Rb3AgI2 (#71) / DFT (r2SCAN) (remark: doubtful) / m_e*: 1.03 m_e
rock-salt MgSe / DFT (LDA) / orientationally averaged electronic relative permittivity ε_r,∞: 6.742 / polarization-averaged long-wavelength refractive index: 2.596 / n_e − n_o: 0.000; vs observed: electronic permittivity 5.95 (rock-salt), refractive index 2.44 (rock salt, at 589 nm)
K2NaLiTeSe (#24) / DFT (r2SCAN) / theoretical band gap: 2.85 eV
Tl2FBr (#166) / SG4 / minimum optical phonon frequency ω_min at the Γ point (imaginary modes negative): 32.58 1/cm / orientationally averaged electronic relative permittivity ε_r,∞: 5.482 / polarization-averaged long-wavelength refractive index: 2.341
Y2ScInN4 (#99), (001)-plane biaxial strain: +1% / DFT-PBEsol / mean atomic volume: 13.3 Å³ per atom
Ti4RhAg (#123) / MACE-MPA-0 (machine-learned potential) / second-order elastic constant C44: 86.76 GPa / VRH Poisson's ratio: 0.323 / polycrystalline longitudinal elastic wave velocity v_l: 5.646 km/s / v_t (polycrystal): 2.887 km/s / θ_D from elastic constants: 379.4 K
Be2Cd2Se3S (#8) / hybrid DFT (HSE06) / theoretical band gap: 2.45 eV
Ti2NbAl9 (#69) / hybrid DFT (HSE06) / formation energy from the elements: -0.46 eV atom⁻¹
MnPt2Ga (#123) / hybrid DFT (HSE06) (remark: not the ground state) / mean atomic volume: 14.9 Å³ per atom
Mg2CdZnO4 (#115) / PET-OMat-S (machine-learned potential) / B_0: 111 GPa
CuGa3As2Te2 (#115) / hybrid DFT (HSE06) / a-axis length: 4.126 Å / cell length c: 11.84 Å / crystal density: 5.585 g cm⁻³ / mean nearest-neighbor separation: 2.513 Å
ZrRu2Si (#225), 3 GPa / AM05 / mean atomic volume: 14.3 Å³ per atom
body-centered tetragonal ZnO / PET-MAD-S 1.6 (machine-learned potential) / mean atomic volume: 12.3 Å³ per atom; vs observed: ZnO (P63mc): volume 11.90 Å³/atom (293 K, diffraction)
Ni2SeO (#69) / DFT (r2SCAN) / average distance from Se to its 4 nearest neighbors: 2.203 Å
MgAgZn2 (#139) / DFT (r2SCAN) / crystal density: 6.814 g cm⁻³ / mean nearest-neighbor separation: 2.821 Å / a-axis length: 4.026 Å / cell length c: 7.906 Å / mean bond length between the Ag site and its 12 nearest neighbours: 2.830 Å
InGa3NSb3 (#8) / DFT (r2SCAN) / crystal density: 6.309 g cm⁻³ / mean nearest-neighbor separation: 2.357 Å / a-axis length: 5.829 Å / cell parameter along the b axis: 5.708 Å / cell length c: 11.43 Å / angle between the a and c axes of the conventional cell: 103.3 °
Zr4Cu (I4/mmm), on the lattice of Zr4Ag / DFT (r2SCAN) / ρ(300 K): 102.2 μΩ-cm
chalcopyrite MgSiAs2, 0.5 GPa / DFT (r2SCAN) (remark: without LO-TO splitting) / highest phonon wavenumber at q = 0 (without LO–TO splitting): 396 1/cm
HfZr2Zn3 (#123) / DFT-PBEsol (remark: doubtful) / e-ph resistivity at 300 K (I ∥ ab): 28.84 μΩ-cm / e-ph resistivity at 300 K (I ∥ c): 32.48 μΩ-cm / λ_ep: 0.091 / electronic mean free path ℓ at 300 K: 18.14 nm
LaLuCo2Si2 (#74) / hybrid DFT (HSE06) (remark: doubtful) / theoretical band gap: 0.26 eV
GaAl4As4Sb (#44) / hybrid DFT (HSE06) / theoretical lowest direct band-gap energy E_dir: 1.849 eV
FeRuSi8 (#65) / DFT (r2SCAN) / formation energy from the elements: -0.07 eV atom⁻¹
NiAuIn (#74), uniaxial strain ε = +1% along [010] / DFT-PBEsol / mean atomic volume: 18.0 Å³ per atom
Ba2Sr2P2O (I4/mmm), -1% biaxial strain in the (001) plane / DFT-PBEsol / minimum optical phonon frequency ω_min at the Γ point (imaginary modes negative): 50.98 1/cm